DFT results

compound; space group; system; functional; remark; cell volume per atom [Å^3/atom]; measured
SnPbSSe; R3m; -; PBEsol; -; 26.0; -
Na5HBr3F; Cm; -; PBEsol+D3(BJ); -; 20.2; -
BiTeF; P3m1; -; PBEsol+D3(BJ); doubtful: it relaxed to a cell whose proportions differ from the given one's by over 8%; 22.4; -
Hf2BiNaO6; R3; +2% [11-20] uniaxial strain; r2SCAN; -; 13.5; -
SnPdTe4; C2/m; -; vdW-DF2; -; 33.4; -
Ir3Ga2Al; P4/mmm; -; TM; doubtful: the cell isn't fully relaxed; 13.6; -
CuMoF6; R-3; -; SevenNet-0 (machine-learned potential); doubtful: it relaxed to a cell whose proportions differ from the given one's by over 8%; 15.1; -
FeSi-type AlPt; -; biaxially strained by -0.8% in the (111) plane; CHGNet 0.3.0 (machine-learned potential); -; 14.9; -
ZrScN; P-6m2; biaxially strained by +1.5% in the (11-20) plane; rev-vdW-DF2; -; 16.2; -
ScY3Mg2; P4/mmm; -; rMS-RPBEl; -; 28.9; -
Mg4La2AlInO2; I4/mmm; -; vdW-DF-C09; -; 20.4; -
BiIn4Sb3; I4mm; pressure: 2 GPa; MACE-MPA-0 (machine-learned potential); -; 29.0; -
beta-gallium monoselenide; -; -; LDA; -; 23.6; volume 24.13 Å³/atom (diffraction)
SnIn2MgO6; R3; +0.5% [1-100] uniaxial strain; PBEsol; -; 12.0; -
Ti2ZrLuP2; I4mm; biaxially strained by -0.75% in the (001) plane; r2SCAN+D3(BJ); -; 16.6; -
ordered Sr0.5Ca0.5GeSe2; P2/m; -; PBEsol; -; 24.8; -
Ga2AuLa; R-3m; -; HSE03; -; 22.4; -
elemental nitrogen; C2221; pressure: 1 GPa; r2SCAN+D3(BJ)-ATM; -; 17.8; -
Ga2BN2P; Imm2; -; r2SCAN; -; 11.6; -
GaCuMg; P-62m; -; HSE06; -; 16.4; -
Zn2AgTa; P4mm; -; PET-OMat-S (machine-learned potential); -; 16.1; -
Cd4As3P5; P2; -; LDA; -; 21.9; -
ordered Ga0.75Al0.25P0.25As0.75; P3m1; -; r2SCANh; -; 22.0; -
TaTl2FrO4; I-42m; -; r2SCAN; -; 22.9; -
GaPt2Zr2Sb; I-42d; +1.6% [110] uniaxial strain; r2SCAN; -; 20.9; -
ordered Cd0.5Zn0.5Te; R3m; -; r2SCAN; -; 31.8; -
AgAuCa2; P4/mmm; -; PET-OMAD-S (machine-learned potential); -; 23.3; -
ordered CdSn0.5Ge0.5P2; I-4; -; PBEsol; -; 23.6; -
W2Mo4RuIr; Pmmm; -; PBEsol; -; 15.1; -
ZnNa2O2; I4/mmm; -; HSE06; -; 14.6; -
Cu2Ge3S2Se3; R3m; at 0.5 GPa; PET-OMat-S (machine-learned potential); -; 18.8; -
CaO2; Pna21; -3% biaxial strain in the (001) plane; r2SCAN+D3(BJ)-ATM; -; 11.9; -